DFT results

## BaClBr (space group #62), neutral Ba vacancy ($\mathrm{V_{Ba}}$), 24-atom supercell
HSE results
theoretical widest gap near the Fermi level: 3.079 eV
theoretical gap between filled and empty levels: 3.079 eV

## ordered Mg$_{0.2}$Cd$_{0.8}$Se$_{0.4}$Te$_{0.6}$ (space group #8), neutral Se-on-Te antisite defect ($\mathrm{Se_{Te}}$) (next to 3 Cd and 1 Mg), 30-atom supercell
HSE results
theoretical widest gap near the Fermi level: 1.577 eV
theoretical gap between filled and empty levels: 1.577 eV

## ZnSeO$_{3}$ (space group #62), Zn-site Ga ($\mathrm{Ga_{Zn}}$), 1 out of 8
HSE results
remark: doubtful: a missing or small moment may come from starting with too little spin, or none
theoretical widest gap near the Fermi level: 3.503 eV
theoretical gap between filled and empty levels: 0.000 eV

## In$_{2}$GaPAs$_{2}$ (space group #1), P-site Ge ($\mathrm{Ge_{P}}$), 1 out of 6
HSE results
theoretical widest gap near the Fermi level: 0.704 eV
theoretical gap between filled and empty levels: 0.000 eV

## SrTaF7 (space group P21/m), Cl substituting for F (site 3 of 5), 1 in 28
r2SCAN+D3(BJ) results
theoretical widest gap near the Fermi level: 4.952 eV
theoretical gap between filled and empty levels: 4.952 eV

## Cs$_{2}$SnHgBr$_{6}$ (space group #225), neutral Sn vacancy ($\mathrm{V_{Sn}}$), 40-atom supercell
GGA-PBEsol results
theoretical widest gap near the Fermi level: 0.488 eV
theoretical gap between filled and empty levels: 0.000 eV

## PbBi$_{2}$S$_{4}$ (space group #166), neutral Bi vacancy ($\mathrm{V_{Bi}}$), 28-atom supercell
HSE results
theoretical widest gap near the Fermi level: 1.175 eV

## GeBi2Te4 (space group R-3m), Y substituting for Bi, 25% Y
rVV10 results
theoretical widest gap near the Fermi level: 0.614 eV
theoretical gap between filled and empty levels: 0.614 eV
measured: undoped GeBi2Te4 (R-3m): band gap 0.2 eV (0 K)

## ordered HfS$_{1.75}$Se$_{0.25}$, free-standing 2D crystal
HSE12 results
theoretical widest gap near the Fermi level: 2.052 eV
theoretical gap between filled and empty levels: 2.052 eV

## InGaWO$_{6}$ (space group #113)
HSE results
theoretical widest gap near the Fermi level: 2.969 eV
theoretical gap between filled and empty levels: 2.969 eV

## thortveitite-type Sc$_{2}$Si$_{2}$O$_{7}$, Sc-site Re ($\mathrm{Re_{Sc}}$), 1 out of 8
DD-RSH-CAM results
remark: doubtful
theoretical widest gap near the Fermi level: 4.462 eV

## orthorhombic BaSi$_{2}$, Si-site Cl ($\mathrm{Cl_{Si}}$) (site 1 of 3), doped with 6.25% chlorine
r2SCANh results
theoretical widest gap near the Fermi level: 0.781 eV
theoretical gap between filled and empty levels: 0.781 eV
net spin moment of the cell: 1 μB
largest spin moment on one atom: 0.129 μB
measured: undoped BaSi2 (orthorhombic, BaSi2 type, Pnma): band gap 1.3 eV (300 K, indirect; one of two listed values)

## Na2TlFeO4 (sodium thallium iron oxide) (space group P2/m, #10), neutral oxygen vacancy (6-fold site), 32-atom supercell
GGA-PBEsol results
theoretical widest gap near the Fermi level: 0.377 eV
theoretical gap between filled and empty levels: 0.377 eV

## Tl$_{2}$SeBr$_{6}$ (space group #87), neutral Se vacancy ($\mathrm{V_{Se}}$), 36-atom supercell
TPSSh results
theoretical widest gap near the Fermi level: 1.793 eV
theoretical gap between filled and empty levels: 1.793 eV

## Ca$_{2}$SnS$_{4}$ (space group #55), neutral S vacancy ($\mathrm{V_{S}}$) (next to 4 Ca and 1 Sn), 28-atom supercell
evGW0@r2SCAN results
theoretical widest gap near the Fermi level: 1.351 eV
theoretical gap between filled and empty levels: 1.351 eV
measured: undoped Ca2SnS4 (orthorhombic): band gap 2.32 eV

## Cs$_{2}$K$_{2}$ZnSb$_{2}$ (space group #166)
LDA results
theoretical widest gap near the Fermi level: 0.803 eV
theoretical gap between filled and empty levels: 0.803 eV

## Rb$_{2}$CaCl$_{2}$I$_{2}$ (space group #139), neutral interstitial Rb ($\mathrm{Rb_{i}}$), 35-atom supercell
HSE results
theoretical widest gap near the Fermi level: 4.975 eV
theoretical gap between filled and empty levels: 0.000 eV

## K2NiF4-type K$_{2}$ZnF$_{4}$, neutral interstitial O atom ($\mathrm{O_{i}}$), 35-atom supercell
HSE results
theoretical widest gap near the Fermi level: 6.052 eV
theoretical gap between filled and empty levels: 6.052 eV

## GaAl$_{6}$N$_{7}$ (space group #44)
HSE results
theoretical widest gap near the Fermi level: 4.354 eV
theoretical gap between filled and empty levels: 4.354 eV

## YGaN$_{2}$ (space group #156), Y-site Ti ($\mathrm{Ti_{Y}}$), 1 out of 9
HSE results
theoretical widest gap near the Fermi level: 1.871 eV
theoretical gap between filled and empty levels: 0.000 eV

## ε-MoO$_{3}$
HSE results
theoretical widest gap near the Fermi level: 3.284 eV
theoretical gap between filled and empty levels: 3.284 eV
measured: MoO3 (α, orthorhombic, Pnma): optical gap 3.1 eV (powder, 298 K, approximate, UV-Vis diffuse reflectance)

## KAgCdS2 (space group P2/c), neutral Cd interstitial, 30-atom cell
HSE results
theoretical widest gap near the Fermi level: 1.526 eV
theoretical gap between filled and empty levels: 1.526 eV
measured: undoped KAgCdS2 (alloy, P-3m1): band gap 1.92 eV (diffuse reflectance)

## TiSi$_{2}$C$_{3}$ (space group #8), Si-site Bi ($\mathrm{Bi_{Si}}$) (site 1 of 4), 1 out of 16
HSEsol results
theoretical widest gap near the Fermi level: 2.116 eV
theoretical gap between filled and empty levels: 0.000 eV
net spin moment of the cell: 1 μB
largest spin moment on one atom: 0.093 μB

## ordered Ga$_{0.5}$Al$_{0.5}$Se$_{0.875}$S$_{0.125}$ (space group #156), neutral Se-on-Ga antisite defect ($\mathrm{Se_{Ga}}$) (site 3 of 4), 48-atom supercell
HSE06+D3(BJ) results
theoretical widest gap near the Fermi level: 1.131 eV
theoretical gap between filled and empty levels: 0.147 eV
net spin moment of the cell: 1 μB
largest spin moment on one atom: 0.210 μB

## C40 CrSi2 (space group P6222), W substituting for Cr, 1 in 9
GGA-PBEsol results
theoretical widest gap near the Fermi level: 0.268 eV
theoretical gap between filled and empty levels: 0.268 eV
measured: undoped CrSi2 (P6222): band gap 0.3 eV (approximate)

## ordered AgGaSe$_{0.5}$Te$_{1.5}$ (space group #5), Te-site Sb ($\mathrm{Sb_{Te}}$) (site 2 of 2), 1 out of 12
r2SCAN+D3(BJ)-ATM results
theoretical widest gap near the Fermi level: 0.490 eV
theoretical gap between filled and empty levels: 0.000 eV

## rocksalt PbSe (space group #225), Pb-site Lu ($\mathrm{Lu_{Pb}}$), doped with 6.25% lutetium
optB86b-vdW results
theoretical widest gap near the Fermi level: 0.510 eV
theoretical gap between filled and empty levels: 0.000 eV
measured: undoped PbSe (NaCl type, Fm-3m): band gap 0.26 eV (at L)

## chalcopyrite-type ZnSnP$_{2}$, Zn-site Co ($\mathrm{Co_{Zn}}$), doped with 25% cobalt
GW (G₀W₀@r2SCAN) results
theoretical widest gap near the Fermi level: 1.112 eV
theoretical gap between filled and empty levels: 1.112 eV
measured: undoped ZnSnP2 (I-42d): band gap 1.45 eV (298 K)

## LaTl$_{2}$BiSe$_{4}$ (space group #10), Bi-site Sb ($\mathrm{Sb_{Bi}}$), 1 out of 4
SCAN0 results
theoretical widest gap near the Fermi level: 1.634 eV
theoretical gap between filled and empty levels: 1.634 eV

## SrSnO$_{3}$ (space group #74)
DSH results
theoretical widest gap near the Fermi level: 4.548 eV
theoretical gap between filled and empty levels: 4.548 eV
measured: SrSnO3 (Pnma): band gap 3.9 eV (powder, 295 K, UV-Vis-NIR reflectance)

## Bi$_{6}$MoO$_{12}$ (space group #148), O-site S ($\mathrm{S_{O}}$) (next to 2 Bi), 1 out of 24
HSE results
remark: doubtful: the cells may differ in a second way, such as a distortion that only some of them made, so their differences needn't come from the stated change
theoretical widest gap near the Fermi level: 3.011 eV
theoretical gap between filled and empty levels: 3.011 eV

## fergusonite LaNbO$_{4}$ (space group #15), La-site Y ($\mathrm{Y_{La}}$), 1 out of 4
DD-RSH-CAM results
theoretical widest gap near the Fermi level: 6.360 eV
theoretical gap between filled and empty levels: 6.360 eV
measured: undoped LaNbO4 (monoclinic fergusonite, C2/c): band gap 4.35 eV (powder, UV-vis diffuse reflectance)